Simulation summary

SnGeSeTe [Pm], at 1 GPa by rev-vdW-DF2 (remark: doubtful: the gap is so narrow that the bands may be crossed or inverted) -> calculated band gap 0.1 eV
Al1 As2 Bi2 Ga3 [Pm], biaxially strained by -1% in the (001) plane by PBEsol -> calculated band gap 0.0 eV
Ba2 Cl1 F2 I1 [P4mm], -1% uniaxial deformation along [110] by HSE06@PBE -> calculated band gap 5.4 eV
In2 La1 Ni1 [Cmmm] by LDA -> calculated band gap 0.0 eV
Al1 C1 Gd3 [Pm-3m], biaxially strained by -0.5% in the (001) plane by PBE -> calculated band gap 0.0 eV
Cr2 Nb1 O8 Ta1 [Imm2] by PBEsol -> calculated band gap 0.6 eV
Al1 Cu2 Ga1 O4 [P2/m] by GW (G0W0 from PBE) -> calculated band gap 2.4 eV [experimental value: CuAl0.5Ga0.5O2 (alloy, R-3m): band gap 2.84 eV (optical absorption)]
In5S5Cl [P21/m], +2.25% biaxial strain in the (001) plane by LDA -> calculated band gap 1.0 eV
diamond cubic Si [Fd-3m] by rSCAN -> calculated band gap 0.7 eV [experimental value: band gap 1.11 eV (diamond, 298 K)]
CuPt-ordered Ga2PAs [R3m] by optB88-vdW -> calculated band gap 0.6 eV [experimental value: Ga2PAs (alloy, F-43m): band gap 2.0 eV (300 K)]
Zn2SeTe [P-4m2], -0.5% biaxial strain in the (100) plane by PBE0 -> calculated band gap 2.6 eV [experimental value: unstrained ZnSe0.5Te0.5 (alloy, F-43m): band gap 2.12 eV]
Mg3 S4 Zn1 [P3m1] by PBEsol -> calculated band gap 2.7 eV
S6 Sn1 Zn4 [Cc] by HSE06@PBE -> calculated band gap 2.2 eV
LaNi2Sn2 [I4/mmm], at 4 GPa by r²SCAN -> calculated band gap 0.0 eV
Mn2OS [R-3m], spins ferromagnetic by r²SCAN -> calculated band gap 0.0 eV
wurtzite LiF by PBEsol -> calculated band gap 7.5 eV [experimental value: LiF (Fm-3m): band gap 13.7 eV (single crystal, direct)]
As1 Na2 O6 Ta1 [R-3] by PBE -> calculated band gap 2.4 eV
GeSi3 [P-4m2], +3.6% biaxial strain in the (100) plane by HSE06 -> calculated band gap 0.7 eV
Al2 Ga1 In1 O6 [P-6m2], in the Sc₂InGaO₆ lattice by PBEsol -> calculated band gap 1.4 eV
Pd1 Pt1 S2 [P-3m1] by PBE -> calculated band gap 0.0 eV
Mg1 O2 Zn1 [P-6m2] by PBE -> calculated band gap 1.2 eV [experimental value: Mg0.5Zn0.5O (alloy): band gap 4.5 eV (film, metastable solid solution)]
N7 Nb1 Ti4 Zr2 [R-3m], pressurized to 12 GPa by rSCAN -> calculated band gap 0.0 eV
Ruddlesden-Popper Sr₂MnO₄ by HSE06 -> calculated band gap 2.4 eV
Mo1 O9 W2 [Cmmm], +3% biaxial strain parallel to (100), zero out-of-plane strain by PBE -> calculated band gap 0.2 eV